First-principles data

We ran GGA-PBEsol on Ni2GaAl2 in P-3m1, no. 164 and found that its bulk modulus is 145 GPa.
We ran r2SCAN+rVV10 on the (301) surface of As2Se3 in Pnma and found that its surface energy γ is 0.24 J/m².
When Bi2NiO6 in P42/mnm, no. 136 is calculated with Boltzmann equation in the hybrid HSE06 (remark: without scattering by spins), the κ_L,max/κ_L,min at 300 K (HSE06, BTE) is 1.14, the HSE06 Boltzmann-transport lattice thermal conductivity κ_l along the poorest-conducting direction at 300 K is 12.12 W/(m K) and the HSE06 lattice thermal conductivity κ_lat at 300 K, averaged over x, y and z is 12.68 W/(m K).
We ran r2SCAN+rVV10 on La12Co5Ru in C2/m and found that its mass density is 6.34 g/cm3, its energy relative to competing phases is 127 meV per atom, its E_coh is 4.52 eV per atom and its N(E_F) is 1.02 per eV per atom.
When BiInS3 in P21/m, no. 11 is calculated with strained cells' levels (r2SCAN, without spin-orbit coupling), the deformation potential Ξ of the conduction band is 3.0 eV.
When Cu2NiO4 in C2/c, no. 15 is calculated with r2SCAN+U, the volume is 9.7 Å³/atom.
When gallium(III) sulfide (Ga2S3) in R-3c, no. 167 is calculated with r²SCAN, the volume is 18.2 Å³/atom. Experimentally, Ga2S3 (Cc) has a volume of 21.34 Å³/atom (294 K, diffraction).
When CaLaFeSnO6 in P21, no. 4 is calculated with r2SCAN+U, the net magnetic moment μ is 0.00 Bohr magnetons per atom.